| crystal | case | method | remark | calculated largest energy gap near the Fermi level [eV] | calculated gap between the highest occupied and lowest unoccupied levels [eV] | expt. |
|---|---|---|---|---|---|---|
| 4H-PbI<sub>2</sub> | bismuth-on-lead substitution, 1 in 8 | PBE+D3(BJ) | doubtful: the moment doesn't fit the electron count, so bands are partly filled on this k-mesh | 1.802 | 0.000 | PbI2 (P63mc): band gap = 2.46 eV (nanostructure, 6 nm, band-edge photoluminescence peak wavelength) |